With DFT (PBEsol), we obtain for tetragonal ReAgO4 (I4_1cd, no. 110) an elastic tensor component C33 of 82.97 GPa, an elastic tensor component C44 of 7.83 GPa, a Hill-averaged Poisson ratio of 0.387, a polycrystalline longitudinal sound velocity of 2.562 km/s, a polycrystalline transverse sound velocity of 1.099 km/s and a Debye temperature from elastic constants of 144.6 K.

Calculations on orthorhombic ordered CdSe0.125Te0.875 (Pmm2, no. 25) with SCAN+rVV10 yield a volume per atom of 34 Å³/atom.

Calculations on rhombohedral CrTi3Ge4 (R-3m, no. 166) with SCAN+rVV10 yield a net magnetization of 0.3 μB per atom.

Calculations on monoclinic C7H7NO2S4 (P2_1/c, no. 14) (at 2 gigapascals) with HSE06+D3 yield a volume per atom of 11 Å³/atom. Measurements on C7H7NO2S4 (P21/c) at ambient pressure find a volume of 11.97 Å³/atom (100 K, diffraction).

Calculations on cubic Mn2Gd2O7 (Fd-3m, no. 227) with PBE+U yield an a-axis length of 10.13 Å.

With HSEsol, we obtain for tetragonal Al2InScN4 (P4/mmm, no. 123) a theoretical smallest direct gap of 3.268 eV.

With DFT (PBEsol), we obtain for tetragonal PdCoFe14 (I4/mmm, no. 139) a ρ_calc of 8.657 g/cm^3, a mean distance to the closest neighbouring atom of 2.429 Å, an a-axis length of 5.662 Å, a c of 11.33 Å and a mean Pd-site bond distance (CN = 8) of 2.516 Å.

With vdW-DF-C09, we obtain for trigonal VTiHfSe6 (P3m1, no. 156) (remark: doubtful: it includes the strain energy of another functional's geometry) a ΔH_f of -1.1 eV/atom.

Calculations on rhombohedral CuLi3Cl6 (R3, no. 146) with hybrid DFT (HSE06) yield a volume per atom of 19 Å³/atom.

Calculations on Nb3B2 (P4/mbm) (+1% uniaxial strain along [110]) with PET-MAD-S 1.6 (machine-learned potential) yield a volume per atom of 13 Å³/atom.

Calculations on BaCo2As2 (I4/mmm) with DFT-LDA yield a theoretical VBM–CBM gap of 0.0 eV. In the lab, it shows a band gap of 0 eV (a metal, no gap).

Calculations on cubic C4H12Br4FeP (F-43m, no. 216) with r²SCAN+rVV10 yield a maximum local spin moment of 3.860 Bohr magnetons.